Computed values

| crystal | space group | system | functional | remark | result | lab value |
|---|---|---|---|---|---|---|
| SrAlSi5O2N7 | P1 | - | HSE06 | - | theoretical least direct gap 5.21 eV | - |
| In<sub>2</sub>S<sub>3</sub> | Imm2, No. 44 | - | r²SCAN+rVV10 | - | volume 25.9 Å³ per atom | In2S3 (R-3c): volume 21.83 Å³/atom (diffraction) |
| CrIrO<sub>4</sub> | Cmmm, No. 65 | - | r²SCAN | the magnetic order is undecided | net magnetic moment 0.23 μB per atom | - |
| LiMgO<sub>4</sub>Sb | P4<sub>1</sub>22, No. 91 | - | the RPA on formation and cohesion (on r²SCAN's orbitals) | - | formation energy by the RPA -2.23 eV per atom; cohesive energy by the RPA 4.42 eV per atom | - |
| As<sub>4</sub>CrFe<sub>3</sub> | Pm, No. 6 | - | r²SCAN | - | formation energy -0.13 eV per atom | - |
| Zr3Pd4Bi4 | P-43m | - | r²SCAN | - | density 9.53 g/cm³; energy above competing phases 34 meV/atom; cohesive energy 4.44 eV/atom | - |
| CuFSrTe | P4/nmm, No. 129 | - | r²SCAN | - | volume 20.7 Å³ per atom | - |
| AgSn<sub>3</sub>Zr<sub>5</sub>(0001) | P6<sub>3</sub>/mcm, No. 193 | - | r²SCAN | - | work function 3.43 eV | - |
| hexagonal GaN | - | non-spin-polarized | r²SCAN | - | density 6.11 g/cm³; cohesive energy 4.47 eV/atom | GaN (wurtzite, P63mc): density 6.15 g/cm³, cohesive energy 4.48 eV per atom |
| V3O7(OH) | P21/m | - | r²SCAN+rVV10 | - | volume 10.9 Å³ per atom | - |
| AuNb | Cmme, No. 67 | compare: elements | LDA | - | volume in LDA 16.77 Å³ per atom; formation energy in LDA -0.150 eV per atom | - |
| Cr<sub>6</sub>O<sub>11</sub> | P-1, No. 2 | transition: Curie | HSE06 fit to orders | - | mean-field Curie temperature by the fit to orders in HSE06 354 K; Curie-Weiss temperature by the fit to orders in HSE06 309 K; magnon bandwidth by the fit to orders in HSE06 157 meV; spin-wave stiffness by the fit to orders in HSE06 45 meV Å² | - |
| MgO<sub>3</sub>Pb | R3c, No. 161 | - | AFQMC on cohesion (against r²SCAN) | - | correction by AFQMC to the cohesive energy 0.10 eV per atom | - |
| AsTiZr(114) | I4/mmm, No. 139 | - | r²SCAN | - | work function 3.54 eV | - |
| Fe<sub>3</sub>GaSi<sub>2</sub> | P6/mmm, No. 191 | - | r²SCAN | - | formation energy -0.21 eV per atom | - |
| 1T-Li<sub>2</sub>MnO<sub>2</sub> | - | - | r²SCAN+U | - | net magnetic moment 0.00 μB per atom | - |
| Co<sub>2</sub>FeMn(210) | Fm-3m, No. 225 | - | r²SCAN | - | work function 4.13 eV | - |
| ordered Ge<sub>0.5</sub>Si<sub>0.5</sub>O<sub>2</sub> | I-4, No. 82 | - | G0W0 with the Bethe-Salpeter equation (from r²SCAN) | - | theoretical optical gap by G0W0 and the Bethe-Salpeter equation 7.32 eV; energy of the lowest direct exciton by G0W0 and the Bethe-Salpeter equation 7.40 eV; theoretical binding energy of the exciton that the optical gap counts 1.31 eV | - |
| pyrochlore Dy<sub>2</sub>O<sub>7</sub>Sn<sub>2</sub> | - | - | GW (G0W0 from r²SCAN) | 4f levels left out | theoretical band gap 5.22 eV | - |
| Nb3SiC | Cmcm | - | r²SCAN | - | volume 14.4 Å³ per atom | - |
| MnSiZr | Pnma, No. 62 | - | r²SCAN | - | formation energy -0.70 eV per atom | - |
| La<sub>3</sub>O<sub>6</sub>Zn | Cmc2<sub>1</sub>, No. 36 | - | r²SCAN | - | density 6.02 g/cm³; energy above competing phases 89 meV/atom; cohesive energy 6.05 eV/atom; states at Fermi level 0.25 per eV per atom | - |
| MnOs | P-6m2, No. 187 | - | r²SCAN | - | formation energy 0.01 eV per atom | - |
| Cd<sub>2</sub>Mg<sub>2</sub>SeTe<sub>3</sub> | C2, No. 5 | - | r²SCAN+rVV10 | - | net magnetic moment 0.00 μB per atom | - |
| cubic BAs | F-43m | - | derived from diffusion Monte Carlo on cohesion (with LDA's fixed nodes) and from the RPA on formation and cohesion (on r²SCAN's orbitals) | - | shortfall of the RPA's cohesive energy 0.27 eV per atom | - |
| Pr<sub>2</sub>Sm<sub>3</sub>Sn<sub>4</sub>(100) | P2<sub>1</sub>/c, No. 14 | - | r²SCAN | - | surface energy 0.93 J/m² | - |
| Th3P4-type Nd<sub>3</sub>S<sub>4</sub> | - | - | r²SCAN | - | formation energy -2.34 eV per atom | formation enthalpy -388 kcal/mol (298 K) |
| H<sub>5</sub>NaO<sub>6</sub>P<sub>2</sub> | Cc, No. 9 | - | HSE06 | - | theoretical least direct gap 8.10 eV | - |
| Cu2CoGeSe4 | I-42m | - | r²SCAN | - | formation energy -0.32 eV per atom | - |
| GeSiTi | Cmcm, No. 63 | - | r²SCAN | - | shear modulus 94.7 GPa; Young's modulus 227 GPa | - |
| SrNiO3 | Pm-3m | - | r²SCAN | - | bulk modulus 158 GPa | - |
| Ba<sub>2</sub>Cs<sub>2</sub>O<sub>3</sub>(100) | P2<sub>1</sub>/c, No. 14 | - | r²SCAN | - | surface energy 0.35 J/m² | - |